Calculated properties

At the DFT-PBE level, LiAuTa$_{2}$O$_{6}$ [R3, no. 146] (in the LiAgTa$_{2}$O$_{6}$ lattice) shows an electron effective mass of 0.77 m0. According to HSE06@PBE, SnGeSi$_{4}$N$_{8}$ [Pm, no. 6] (under biaxial strain of +2.4% in the (001) plane) has a theoretical min. direct gap of 3.996 eV. At the DFT-r2SCAN level, SnZnO2 [C2/m] shows an E$_{form}$ of -1.17 eV per atom. According to DFT (LDA), wurtzite AlSb (under biaxial strain of -2.25% in the (10$\bar{1}$0) plane) has a volume per atom of 27.5 Å^3/atom. In experiments on unstrained AlSb (F-43m), the volume is 28.86 Å³/atom (diffraction). At the DFT-r2SCAN level, NaMnBi [P4/nmm, no. 129] (under biaxial strain of +1.5% in the (110) plane) (remark: doubtful) shows a shortest center-to-vertex distance in the Na coordination polyhedron of 3.304 Å and a maximum distance from Na to its first-shell neighbors of 3.491 Å. According to r2SCAN+rVV10, WMoS4 [P-6m2] (+2% biaxial strain in the (0001) plane) has a volume per atom of 18.6 Å^3/atom. At the LAK level, Ca2HfRuO6 [C2/m] (on the lattice of Sr2HfRuO6) shows an average DOS within approximately ±0.2 eV of the Fermi level of 0.185 states/eV per atom, a spin polarisation in the vicinity of the Fermi level of -100 % and a maximum spin magnetic moment on a single atom of 1.517 μB. According to DFT-PBEsol, zinc-blende AlAs (under biaxial strain of -3% in the (110) plane) (remark: without LO-TO splitting) has a maximum zone-center phonon frequency (no LO-TO splitting) of 373 cm⁻¹. Experiment gives unstrained AlAs (zinc blende, F-43m) a highest zone-centre phonon of 363 cm⁻¹ (Raman). At the DFT (LDA) level, NaZnAs [P4/nmm] shows a lowest optical-branch frequency at the BZ center (negative for an imaginary mode) of 73.43 cm⁻¹. According to DFT-PBE, ZrTiSi2 [P21/m] (-1% biaxial strain in the (100) plane) has a lattice constant a of 5.210 Å, a b of 3.686 Å, a length of lattice vector c of 6.743 Å, a mass per unit volume of 5.008 g/cm^3, a mean distance to the closest neighbouring atom of 2.538 Å and a shortest center-to-vertex distance in the Ti coordination polyhedron of 2.594 Å. At the WC level, Cs$_{5}$RbI$_{6}$ [P2/m, no. 10] shows a G$_{VRH}$ of 9.20 GPa and a VRH Young's modulus of 22.76 GPa. At the PET-OMAD-S (machine-learned potential) level, Ni$_{6}$GeSi [P4/mmm, no. 123] (under biaxial strain of -1% in the (001) plane) shows a volume per atom of 10.5 Å^3/atom.